{"compound": "diiron arsenide", "space_group": "P4/nmm, #129", "method": "PBEsol", "enthalpy of formation [eV atom⁻¹]": -0.1}
{"compound": "Cs3Bi2I6Cl3", "space_group": "P-3m1", "method": "r2SCAN", "volume [A^3/atom]": 43}
{"compound": "cubic hafnium(IV) nitride", "method": "PBE+D3", "C33 [GPa]": 438, "C44 [GPa]": 132, "C66 [GPa]": 132}
{"compound": "Ce3Ga3Ge2O10S3", "space_group": "P-62c, #190", "method": "optB86b-vdW", "enthalpy of formation [eV atom⁻¹]": -2.2}
{"compound": "gamma'-Bi2MoO6", "method": "HSE06+D3", "remark": "D3 may have made this false", "volume [A^3/atom]": 15, "measured": "Bi2MoO6 (Pca21): volume 13.64 Å³/atom (diffraction)"}
{"compound": "lithium azide", "space_group": "C2/m, #12", "method": "PBE", "enthalpy of formation [eV atom⁻¹]": -0.1, "measured": "formation enthalpy 10.8 kJ/mol, or 0.028 eV/atom (298 K)"}
{"compound": "calcium hydroxide", "space_group": "P-3m1, #164", "method": "BEEF-vdW", "C33 [GPa]": 20.8, "C44 [GPa]": 8.0, "C66 [GPa]": 32.6, "measured": "C33 33.6 GPa (portlandite, single crystal, Brillouin spectroscopy), C44 12 GPa (single crystal, Brillouin scattering), C66 36.3 GPa (single crystal, Brillouin scattering)"}
{"compound": "BiSeI", "space_group": "Pnma", "method": "HSEsol", "calculated E_gap [eV]": 2.1, "measured": "optical gap 1.28 eV (optical absorption)"}